crystal, space group, system, theory, remark, result, observed
hexagonal NbW4MoC6, P-6m2, -, revPBE, -, density of states within about 0.4 eV of the Fermi energy 0.267 states/eV per atom, -
Ti5Ge3, P63/mcm, -3% biaxial strain in the (11-20) plane, MACE-MPA-0 (machine-learned potential), -, V/N 15.6 Å³ per atom, unstrained Ti5Ge3 (P63/mcm): volume = 16.06 Å³/atom (diffraction)
Sr2HfRuO6, I4/m, -, PBEsol, doubtful, maximum site-projected spin moment 1.053 Bohr magnetons, -
trigonal Cd6S5Se, P-3m1, -, PET-OMAD-S (machine-learned potential), -, compression modulus 76 GPa, -
hexagonal Nd2NiSi3, P-6m2, -, r2SCAN, doubtful: it includes the strain energy of another functional's geometry, formation enthalpy -0.71 eV/atom, -
trigonal ordered WS1.75Se0.25, P3m1, +3.6% [1-100]/[0001] shear strain, GFN1-xTB (tight binding), -, theoretical smallest direct gap 1.494 eV, -
Pt3Cd3Ga2, Pmm2, -, SCAN, doubtful, density of states within about 0.2 eV of the Fermi energy 0.294 states/eV per atom, -
Co3Cu3Al2, R-3m, on the lattice of Ru3Cu3Al2, PBE, -, ⟨dNN⟩ 2.520 Å; average distance from the Co site to its 8 nearest neighbors 2.580 Å, -
trigonal MgCdZn2S4, P3m1, +3% axial strain along [0001] at fixed cross-section, PBEsol, -, static dielectric constant ε0 9.1, -
triclinic Rb2CoNi3F10, P-1, -, PBE+U, -, maximum site-projected spin moment 2.800 Bohr magnetons, -
Sn4Ge3Si3, Imm2, -, PBE, doubtful, density of states within about 0.2 eV of the Fermi energy 0.078 states/eV per atom, -
InBP2, P-4m2, -, PBE+D3, -, theoretical band gap Eg 0.15 eV, -
rhombohedral Hg4BeSeTe4, R3m, -, r2SCAN+D3(BJ), -, formation enthalpy -0.18 eV/atom, -
tetragonal ZnCuO2, P4/mmm, -, PBE, -, density of states within about 0.2 eV of the Fermi energy 0.192 states/eV per atom; Fermi velocity averaged over the Fermi surface 6.158 10⁵ m/s; elastic stiffness coefficient c11 359.7 GPa; elastic stiffness coefficient c12 216.7 GPa; elastic stiffness coefficient c13 42.41 GPa; elastic stiffness coefficient c33 230.7 GPa, -
SnTiS2Se2, -, 2D form, PBE, -, density of states within about 0.2 eV of the Fermi energy 0.210 states/eV per atom, -
orthorhombic ordered PtGe0.5Si0.5, Pmma, -, PET-OMat-S (machine-learned potential), without LO-TO splitting, maximum zone-center phonon frequency (no LO-TO splitting) 331 1/cm, -
Al5P3As2, I-4m2, -, PBEsol, -, static dielectric constant ε0 10.9, -
hexagonal Ti3Si3N8, P-6, -, HSEsol, -, theoretical band gap Eg 2.97 eV, -
hexagonal NiAg, P-6m2, -, EAM (force field), -, elastic stiffness coefficient c44 31.64 GPa; Poisson's ratio (Hill) 0.369; longitudinal sound velocity vl (polycrystalline) 4.281 km s⁻¹; polycrystalline shear wave velocity 1.952 km s⁻¹; elastic Debye temperature θD 268.4 K, -
tetragonal ZrWZn6, P4/mmm, -, LDA, -, V/N 14.2 Å³ per atom, -
rock-salt TiN, Fm-3m, -, LAK, -, V/N 9.8 Å³ per atom, volume = 9.51 Å³/atom (diffraction)
corundum-type In2O3, R-3c, -1.5% uniaxial strain along [0001], PET-OMat-S (machine-learned potential), -, V/N 13.2 Å³ per atom, unstrained In2O3 (R-3c): volume = 12.61 Å³/atom (diffraction)
trigonal ordered ZnS0.75Se0.25, P3m1, "(0001)-plane biaxial strain: +2%, cell clamped out of plane", PBE, -, conduction-band effective mass 0.14 m₀, -
tetragonal MnFe2Pt4Ni5, P4mm, -, PET-OMat-S (machine-learned potential), -, V/N 12.8 Å³ per atom, -